DFT results

Calculations on wurtzite cadmium oxide (P63mc) with DFT (r2SCAN) yield a V/N of 16.2 Å³ per atom. In experiments on CdO (Fm-3m), the volume is 12.94 Å³/atom (diffraction).
With DFT (r2SCAN), we obtain for tetragonal Fe4Ta4Si7 (I4/mmm) a V/N of 13.1 Å³ per atom.
With DFT (r2SCAN), we obtain for trigonal Al2TaTi3C2 (P3m1) a V/N of 13.9 Å³ per atom.
With DFT (r2SCAN), we obtain for monoclinic CoFe5Ge6 (P2/m) a V/N of 14.5 Å³ per atom.
With hybrid DFT (HSE06), we obtain for double perovskite calcium orthotellurate a V/N of 13.0 Å³ per atom.
Calculations on tetragonal Mo3W5 (P4/mmm) with DFT (r2SCAN) yield a V/N of 15.8 Å³ per atom.
Calculations on triclinic ZrBiO4 (P-1) with r2SCAN+rVV10 yield a V/N of 13.1 Å³ per atom.
Calculations on Tl2Hg3Te4 (C2/c) with r2SCAN+rVV10 yield a V/N of 32.2 Å³ per atom. When it is measured, the volume is 31.42 Å³/atom (293 K, diffraction).
With vdW-DF-cx, we obtain for rhombohedral Y3Se4 (R3m) a V/N of 26.4 Å³ per atom.
With DFT (r2SCAN), we obtain for hexagonal Sn3GaZr5 (P63/mcm) a V/N of 21.4 Å³ per atom. In experiments on Sn3GaZr5 (P63/mcm), the volume is 21.21 Å³/atom (diffraction).
With DFT (r2SCAN), we obtain for monoclinic Ag2GeS3 (P21/c) a V/N of 22.8 Å³ per atom. In experiments on Ag2GeS3 (Cmc21), the volume is 22.06 Å³/atom (diffraction).
With DFT (r2SCAN), we obtain for tetragonal Sc2GeP (I41/amd) a V/N of 19.9 Å³ per atom.
With r2SCAN+rVV10, we obtain for orthorhombic ThBa3Te7 (Imm2) a V/N of 38.4 Å³ per atom.
Calculations on rhombohedral CdHgSeS (R3m) with DFT (r2SCAN) yield a V/N of 27.4 Å³ per atom.
Calculations on orthorhombic Au3Hf (Pmmn) with DFT (r2SCAN) yield a V/N of 18.0 Å³ per atom.
With r2SCAN+rVV10, we obtain for rhombohedral WTl6O12 (R-3) a V/N of 13.5 Å³ per atom.